Simulation summary

PBEsol run on Pb₃HgRu₄O₁₄ (R-3m, rhombohedral) (remark: the magnetic order is undecided) finished: net magnetization = 0.04 Bohr magnetons per atom
DD-r2SCANH with spin-orbit coupling run on Y₂CdF₈ (P2₁/c, monoclinic) finished: calculated energy band gap = 9.85 eV
r2SCAN run on Ta₂B₂C (R-3m, rhombohedral) finished: net magnetization = 0.00 Bohr magnetons per atom
r2SCAN0 run on stishovite (SiO₂) finished: calculated smallest direct gap = 9.49 eV, D_calc = 4.36 g/cm³, ΔE vs. competing phases = 136 meV atom⁻¹; vs measured: optical gap = 8.75 eV (single crystal, 290 K, optical absorption threshold), density = 4.3 g/cm³ (stishovite, approximate)
r2SCAN run on TiTa₂N₄ (C2/m, monoclinic) finished: formation energy = -1.39 eV/atom
r2SCAN run on Hf₃Pt (Pm-3n, cubic) finished: formation energy = -0.56 eV/atom
r2SCAN run on Cu₃Be₈Zn (R3m, rhombohedral), (0001)-oriented surface, slab: large finished: chlorine adsorption energy calculated with the r²SCAN functional = -1.92 eV, r²SCAN adsorption energy of OH = -2.22 eV, r²SCAN adsorption energy difference ΔE_Cl − ΔE_OH = 0.30 eV
r2SCAN run on Mn₂Fe₇Si₃ (P3m1, trigonal), (10-13)-oriented surface finished: γ_surf = 2.28 J/m^2